Simulation summary

r2SCAN+rVV10 predicts that CdNa2S2 in P3221, #154 has a volume of 22.7 A^3/atom.
HSEsol gives Cu2H2S4Si in Fmm2, #42 a theoretical min. direct gap of 3.09 eV and a ρ of 3.29 g/cm3.
r2SCAN+U predicts that Ba2MnO6Re in R-3m, #166 has a ρ of 7.28 g/cm3, an energy above the convex hull of competing phases of 80 meV per atom and a total density of states (TDOS) at E_F of 0.28 per eV per atom.
G0W0 from r2SCAN gives CaKNaSn in F-43m, #216 (start: r²SCAN) a smallest vertical quasi-particle gap at the G₀W₀ level with an r²SCAN reference of 1.64 eV and a difference between the direct and fundamental band gaps (G0W0 from r2SCAN) of 0.24 eV.
r2SCAN meta-GGA predicts that BeCo2Fe in P4/mmm, #123 has a max. atomic moment of 2.96 μ_B, a saturation magnetization of 0.00 T, a Fermi-level spin polarization magnitude of 0.0 % and a magnetic energy difference ΔE = E_other − E_FM (lowest-energy other order) of -7 meV per magnetic atom.
r2SCAN+rVV10 gives Ca2IN in P63/mmc, #194 a ρ of 4.09 g/cm3, an energy above the convex hull of competing phases of -108 meV per atom and a cohesion energy of 4.10 eV/atom.
r2SCAN meta-GGA predicts that H4MnN2 in Ibam, #72 has a net magnetic moment μ of 0.00 μ_B/atom.
r2SCAN meta-GGA gives NiSc6Te2 in P-62m, #189 (remark: the magnetic order is undecided) a net magnetic moment μ of 0.08 μ_B/atom.
HSE06 hybrid DFT gives AgAlBeTe3 in Cc, #9 a ΔE_f of -0.47 eV/atom.
r2SCAN meta-GGA predicts that Bi4Gd3Ni3 in I-43d, #220 has a theoretical band gap of 0.00 eV.
r2SCAN meta-GGA predicts that FGeRuSr in P4/nmm, #129 has a volume of 19.0 A^3/atom.
Experiment gives NiSi (Pnma) a volume of 12.10 Å³/atom (diffraction). DFT (PBE) gives NiSi in P63/mmc a volume of 12.9 A^3/atom.
DFT (PBE) predicts that Ba2BiLuO6 in C2/m, #12 has a ΔE_f of -2.41 eV/atom.
r2SCAN meta-GGA gives Mn2NaOP in P4mm, #99 a current spin polarization along the optimal direction of 0.0 %, a maximum altermagnetic spin splitting of 0.00 eV, an average AM spin splitting of 0.000 eV and an E(lowest non-altermagnetic order) − E(lowest altermagnetic order) of -0.4 meV per magnetic atom.
r2SCAN+rVV10 predicts that RbBSe3 in P21/c has a ΔE_f of -0.67 eV/atom.
r2SCAN meta-GGA gives MnTe2Tl in P-3m1, #164 a net magnetic moment μ of 1.02 μ_B/atom.
When CoLaO3 (R-3c) is measured, the formation enthalpy is -1232 kJ/mol (powder, 298.15 K, acid solution calorimetry). DFT (PBE) gives rhombohedral CoLaO3 a ΔE_f of -2.21 eV/atom.
r2SCAN meta-GGA predicts that ScTiNi2Si2 in Pmn21 has a bulk elastic modulus of 161 GPa.
Measurements on F4Pb (I4/mmm) find a volume of 14.48 Å³/atom (diffraction). r2SCAN+rVV10 predicts that F4Pb in P4/nbm, #125 has a volume of 12.8 A^3/atom.
r2SCAN+rVV10 gives AlLiTe2 in Cc, #9 a volume of 29.7 A^3/atom.
r2SCAN+U gives LaFeMoO6 in P21/m a net magnetic moment μ of 0.00 μ_B/atom.
r2SCAN+U predicts that AgLiMn2O5 in C2/m, #12 (remark: the magnetic order is undecided) has a max. atomic moment of 2.65 μ_B, a saturation magnetization of 0.66 T and a magnetic energy difference ΔE = E_other − E_FM (lowest-energy other order) of 0.0 meV per magnetic atom.
Measurements on Br3Ru (phase not stated) find a density of 5.42 g/cm³. r2SCAN+rVV10 predicts that alpha-Br3Ru has a ρ of 5.39 g/cm3, an energy above the convex hull of competing phases of 5 meV per atom and a cohesion energy of 3.18 eV/atom.
DFT (PBE) gives MgO4Sc2 in Imma, #74 a ΔE_f of -3.24 eV/atom.